Calculated properties

HSE06 predicts that CaIn<sub>2</sub>SnO<sub>6</sub> (R3) (3 GPa) has a calculated band gap of 3.52 eV.

RPA@r2SCAN predicts that Sc<sub>3</sub>GaO (Pm-3m) has a formation energy of -1.56 eV/atom.

HSE06 predicts that MoTeS<sub>4</sub> (P2/m) (+3% equibiaxial strain in (100)) has a largest spin moment on one atom of 1.909 μB.

SevenNet-l3i5 (machine-learned potential) predicts that AgNO<sub>3</sub> (R3c) has a volume of 13.6 Å³/atom. Experimentally, AgNO3 (Pbca) has a volume of 12.97 Å³/atom (diffraction).